Computed values

GaMnSe2I in P2/m; r²SCAN; computed band gap: 0.7 eV
Cd6SeTe5 in Cm; PET-MAD-S 1.6 (machine-learned potential); formation energy: -0.6 eV per atom
half-Heusler MgPtSb in F-43m; DFT-LDA; formation energy: -0.7 eV per atom
AuAgTe4 (gold silver telluride) in P2/c, -0.75% uniaxial deformation along [010]; GGA-PBEsol; volume: 27 Å³ per atom [measured: unstrained AuAgTe4 (P2/c): volume 27.76 Å³/atom (diffraction)]
ScAsSe2Te, 2D form; GGA-PBE; computed band gap: 0.3 eV
BaSrHf2O6 (barium strontium hafnium oxide) in P42/mcm; DFT-LDA (remark: doubtful: it includes the strain energy of another functional's geometry); energy relative to the I-42m order: -1.865 meV/atom
Pb2ZrTiO6 (lead zirconium titanium oxide) in Amm2; GW (G₀W₀@PBE); computed smallest direct gap: 2.953 eV
CdSbTe3 in C2/m; PET-OMat-S (machine-learned potential) (remark: doubtful: it includes the strain energy of another functional's geometry); formation energy: 0.0 eV per atom
LaGe2 (lanthanum germanide) in P6/mmm; r²SCAN; volume: 24 Å³ per atom
ordered CdS0.5Te0.5 in P-4m2; PET-OMat-S (machine-learned potential); lowest optical phonon at the zone centre (negative if imaginary): 42.81 cm⁻¹
ordered TiSe1.5Te0.5 in P3m1; PBE+rVV10L; density of states at the Fermi level: 0.458 states/eV per atom
GaAlCO in R3m; GGA-PBEsol; lattice constant a: 3.244 Å; lattice constant c: 15.72 Å; density: 4.335 g/cm³; mean distance to the nearest neighbour: 1.930 Å; shortest distance from C to its first shell of neighbours: 1.917 Å; longest distance from C to its first shell of neighbours: 1.922 Å
YCl3, sheet; rSCAN; electron affinity: 3.2 eV
Ga3Al3P2N4 in Cm; PET-OMat-S (machine-learned potential); elastic Debye temperature: 617.4 K
InTaCSn in P3m1, at 0.5 GPa; GGA-PBE; density of states within about 0.2 eV of the Fermi level: 0.451 states/eV per atom; mean Fermi velocity: 3.693 10⁵ m/s
rutile VO2, spin-unpolarized; GGA-PBE; volume: 10 Å³ per atom [measured: VO2 (P42/mnm): volume 9.77 Å³/atom (diffraction)]
AlIn5P4As2 in P3m1; r²SCAN; formation energy: -0.4 eV per atom
Ba2PbNb3O9 (barium lead niobium oxide) in P4/mmm; GGA-PBEsol; density of states within about 0.4 eV of the Fermi level: 0.272 states/eV per atom
PbI2 in P42/mnm; SCAN; computed smallest direct gap: 2.424 eV [measured: PbI2 (P-3m1): band gap 2.52 eV (bulk crystal)]
InB7P8 in P-6m2; PBE+D3(BJ); volume: 17 Å³ per atom
gamma-Ge3N4; r²SCAN0; computed band gap: 4.4 eV
MgCdZnO3 (magnesium cadmium zinc oxide) in Imm2, +3% strain along [100], no Poisson relaxation; GGA-PBE (remark: without LO-TO splitting); highest zone-center phonon frequency: 509 cm⁻¹
ordered Ga0.5Al0.5As in P3m1; GGA-PBEsol; lattice constant a: 4.000 Å; lattice constant c: 6.587 Å; density: 4.484 g/cm³; mean distance to the nearest neighbour: 2.454 Å
fluorite CeO2, under +4.5% shear between [110] and [001]; r²SCAN; energy relative to the unstrained cell: 4.760 meV/atom; shear stress: 2.521 GPa
Bi2Sb2S3Se3 in R3m, P = 1 GPa; optB88-vdW (remark: doubtful: the gap is so narrow that the bands may be inverted); mean electron effective mass: 0.18 electron masses
Ba3Ti2SnO9 in Cmm2, +1.2% uniaxial strain along [010]; RPBE; volume: 14 Å³ per atom
NaAuO in Pnma, at 8 GPa; r²SCAN; volume: 13 Å³ per atom
C15 V2Hf in Fd-3m; GGA-PBEsol; lowest optical phonon at the zone centre (negative if imaginary): -37.09 cm⁻¹
AgCrO2 (silver chromium oxide) in C2/m, (010)-plane biaxial strain: +0.75%; DFT-LDA; net magnetic moment: 0.0 μB per atom
Nb2TiVO8 (niobium titanium vanadium oxide) in Cm, +0.75% uniaxial deformation along [001]; GGA-PBE; net magnetic moment: 0.2 μB per atom
Bi3SbTe6 in R3m, -2.4% biaxial strain in the (0001) plane; SevenNet-0+D3(BJ) (machine-learned potential); energy relative to the unstrained cell: 5.663 meV/atom; mean in-plane stress, positive in tension: -1.175 GPa
rutile-type IrO2, +2% uniaxial deformation along [001]; r²SCAN; density of states within about 0.2 eV of the Fermi level: 0.475 states/eV per atom; energy relative to the unstrained cell: 7.030 meV/atom; uniaxial stress, positive in tension: 10.73 GPa